DFT results

PBEsol run on Hf5Ti3Cr6 in Pm, No. 6 finished: mean atomic volume = 15.7 A^3/atom
N12 run on MgHg7S4Se4 in P3m1, +2.4% biaxial strain in the (11-20) plane finished: E(ε) − E(0) = 6.716 meV atom⁻¹, average in-plane normal stress (+ tensile, − compressive) = 1.752 GPa
r2SCAN run on fluorite-type nickel disilicide finished: mean atomic volume = 13.0 A^3/atom; vs experiment: volume 13.17 Å³/atom (diffraction)
PBEsol run on UBi2 (uranium dibismuthide) in Pnma, No. 62 finished: magnetization M = 0.73 μ_B/atom
PBEsol run on Fe5Al3 in Im-3m, No. 229, (001) biaxial strain, ε∥ = +2%, ε⊥ = 0 finished: computed band-gap energy = 0.00 eV
LAK run on KGdRu2O6 in P4/mmm, No. 123 (remark: doubtful: the cells may be in different spin or electronic states, so their differences needn't come from the stated change) finished: density of states within about 0.2 eV of the Fermi energy = 0.322 states/eV per atom
PBEsol run on Y2Cr2C3 in C2/m finished: θD from elastic constants = 496.5 K
GFN1-xTB (tight binding) run on MoIr8 in I4/mmm, No. 139 finished: lowest ω_opt(Γ) (< 0 if imaginary) = 23.66 1/cm
MACE-MPA-0 (machine-learned potential) run on Ti6Al2O in P-3m1, No. 164 (remark: doubtful: the cell is unstable against strain in DFT) finished: bulk modulus B = 155 GPa
PBEsol run on NbW7 in P4/mmm, +2.4% uniaxial strain along [110] finished: mean atomic volume = 16.0 A^3/atom
rSCAN run on Ta2GaGe in P63/mmc, No. 194 (remark: doubtful: it includes the strain energy of another functional's geometry) finished: enthalpy of formation = 0.04 eV/atom
LDA run on Mg5HgS4Se2 in P3m1, -4.5% biaxial strain in the (11-20) plane finished: electron effective mass = 0.19 m_e
r2SCAN+D4 run on AgH2OCl in Pmma, +2% biaxial strain in the (001) plane finished: computed Eg (direct) = 2.052 eV
PET-OMAD-S (machine-learned potential) run on Nb3S in Pm-3n, No. 223 finished: enthalpy of formation = -0.24 eV/atom
PBEsol run on Li4SiGeS6 in Cm, No. 8, under biaxial strain of -1.5% in the (001) plane finished: E(ε) − E(0) = 2.199 meV atom⁻¹, average in-plane normal stress (+ tensile, − compressive) = -1.090 GPa
HSE06 run on Sn5SiN8 in R-3m, No. 166 finished: computed Eg (direct) = 1.615 eV
PET-OMAD-S+D3(BJ) (machine-learned potential) run on C7H13Cl2N in P212121, at 0.5 GPa finished: mean atomic volume = 8.5 A^3/atom; vs experiment: C7H13Cl2N (P212121) at ambient pressure: volume 9.96 Å³/atom (293 K, diffraction)
HSE06 run on Y4SnPTe2 in Imma, No. 74, C2/m-type order, 62% pairs of dissimilar atoms finished: computed band-gap energy = 0.00 eV
SevenNet-l3i5 (machine-learned potential) run on Ni2Pd4Cu3In3 in P3m1, No. 156 finished: mean atomic volume = 15.1 A^3/atom
r2SCAN+D3(BJ) run on C18H10Cl2O2S2 in P-1, -1.5% uniaxial strain along [100] (remark: doubtful: the cell isn't fully relaxed) finished: mean atomic volume = 10.9 A^3/atom; vs experiment: unstrained C18H10Cl2O2S2 (P-1): volume 11.20 Å³/atom (130 K, diffraction)
r2SCAN run on wolframite-type InVO4 in P2/c, +1% biaxial strain in the (100) plane (remark: doubtful) finished: electron effective mass = 2.74 m_e
PBEsol run on CuAlSnSe4 in Imma finished: enthalpy of formation = -0.51 eV/atom
rev-vdW-DF2 run on TeAsI in P21/m, No. 11, under biaxial strain of +2.4% in the (100) plane finished: mean atomic volume = 33.3 A^3/atom
PET-MAD-S 1.6 (machine-learned potential) run on Be2Hf in P6/mmm, No. 191 finished: lowest ω_opt(Γ) (< 0 if imaginary) = 381.3 1/cm
r2SCAN run on KIn3As2Se2 in P-4m2 finished: lowest ω_opt(Γ) (< 0 if imaginary) = 26.64 1/cm
GW (G0W0 from r2SCAN) run on beta-SnS in Cmcm finished: computed band-gap energy = 0.79 eV; vs experiment: SnS (Pnma): band gap 1.01 eV (powder, diffuse reflectance spectroscopy)
PBEsol run on Fe5Ir in Cmmm, No. 65, at p = 5 GPa finished: largest Ir–ligand distance in the first coordination shell = 2.484 angstrom, volume change = -2.270 %
PET-OMat-S (machine-learned potential) run on TiMoAs2 in Pmc21, No. 26, uniaxial strain ∥ [001]: -1% finished: mean atomic volume = 16.8 A^3/atom
PBEsol run on Mo3Co2NiSi3 in P3m1, -2% uniaxial strain along [1-100] finished: mean atomic volume = 13.9 A^3/atom
PBEsol run on USiS in P4/nmm, No. 129 finished: C13 = 37.15 GPa, C33 = 180.5 GPa, C44 = 75.66 GPa, largest atomic spin magnetic moment = 1.367 μ_B, Poisson's ratio νH in the Hill approximation = 0.210, isotropic aggregate VP = 4.964 km s⁻¹
rev-vdW-DF2 run on Ba3SrGe2O6 in P-3m1, No. 164 finished: directionally averaged hole effective mass (harmonic mean) = 0.965 m_e
PBEsol run on Co3Pt7 in C2/m finished: computed band-gap energy = 0.00 eV